Compound, Symmetry, System, Method, Result, lab value
Li2CuBe, F-43m, -, DFT (r2SCAN), formation energy per atom 0.11 eV/atom, -
erlichmanite (OsS₂), -, -, DFT (r2SCAN), atomic volume 14.9 Å³ per atom, volume = 14.79 Å³/atom (diffraction)
PtO₂, "Pnma, orthorhombic", -, DFT (r2SCAN), net magnetization 0.00 μB per atom, -
ZnCaSb₂, "P4/nmm, tetragonal", -, DFT (PBEsol), atomic volume 24.5 Å³ per atom, -
Ruddlesden-Popper ZrBa₂O₄, -, -, derived from perturbation theory for the dielectric response (r2SCAN), largest principal refractive index 2.06; maximum principal-axis Born charge Z* for Zr 5.84 e, -
BeNaSb, "P6₃/mmc, hexagonal", -, r2SCAN+rVV10, net magnetization 0.00 μB per atom, -
RbF·H2O, Pnma, -, DFT (r2SCAN), net magnetization 0.00 μB per atom, -
BiPbTl, "P6̄m2, hexagonal", -, DFT (r2SCAN), calculated density 10.77 g/cc; crystal binding energy relative to isolated atoms 2.41 eV/atom; total density of states (TDOS) at E_F 0.45 per eV per atom, -
Y₂Sr₂P₃H, "R3̄m, rhombohedral", -, hybrid DFT (HSE06), formation energy per atom -1.34 eV/atom, -
TmCsS₂, "P6₃/mmc, hexagonal", -, the free ion's multiplets, free-ion μ_eff of the f ion at 300 K 7.6 μ_B, -
YMgZn2, Fm-3m, -, DFT (r2SCAN), "ρ_ph(300 K) along the best-conducting direction (r2SCAN) 11.36 uOhm cm; resistivity anisotropy ρ_max/ρ_min (r2SCAN) 1; r2SCAN electron-phonon resistivity at 77 K in the Ziman approximation 2.02 uOhm cm; r2SCAN phonon-limited TCR at 300 K 0.35 % per K; τ_Drude (300 K, r2SCAN) 13.5 fs; ħω_p (r²SCAN) 5.66 eV", -
wulfenite (MoPbO₄), -, -, "r2SCAN, averaged at 300 K", ⟨m_h*⟩ 1.57 m0, -
BaHf3S6, C2/m, -, DFT (PBEsol), net magnetization 0.00 μB per atom, -
AgTe₂, "Pa3̄, cubic", -, PBEsol with the coupling to phonons, electronic specific heat coefficient γ 8.87 mJ/(mol K²), -
Pd₂RbCsTe₄, "C222₁, orthorhombic", temperature: 400, r2SCAN+rVV10, lattice thermal conductivity κ_L in the c direction at 400 K from the phonon BTE with the r2SCAN functional 0.28 W/m-K, -
TiF₄, "I4/mmm, tetragonal", -, DFT (r2SCAN), atomic volume 12.2 Å³ per atom, -
RbAt, Fm-3m, -, r2SCAN+rVV10, theoretical band gap E_g 3.54 eV, -
ScLuS₂, "I4₁/amd, tetragonal", -, DFT (r2SCAN), atomic volume 18.5 Å³ per atom, -
Cu₂SiS₃, "Imm2, orthorhombic", "temperature: 600, doping: 20", a constant relaxation time in r2SCAN with spin-orbit coupling, "thermopower at 600 K for electron doping of 10²⁰ cm⁻³ within the constant scattering time approximation -207 uV/K; p-type Seebeck coefficient S (CRTA, p = 10²⁰ cm⁻³, T = 600 K) 255 uV/K", -
GaCsCl₄, "Pnma, orthorhombic", -, r2SCAN+rVV10, net magnetization 0.00 μB per atom, -
Sr2ZrO3, Immm, -, DFT (r2SCAN), atomic volume 16.9 Å³ per atom, -
MoRbAsO₆, "Ima2, orthorhombic", -, DFT (r2SCAN), calculated density 4.81 g/cc; E_compound − E_competing phases 21 meV atom⁻¹; crystal binding energy relative to isolated atoms 4.75 eV/atom, -
Be₂LiNaF₆, "P4₂/nnm, tetragonal", -, r2SCAN+rVV10, net magnetization 0.00 μB per atom, -
BiBO₃, "R3m, rhombohedral", -, DFT (r2SCAN), calculated density 7.19 g/cc; E_compound − E_competing phases 44 meV atom⁻¹; crystal binding energy relative to isolated atoms 5.34 eV/atom, -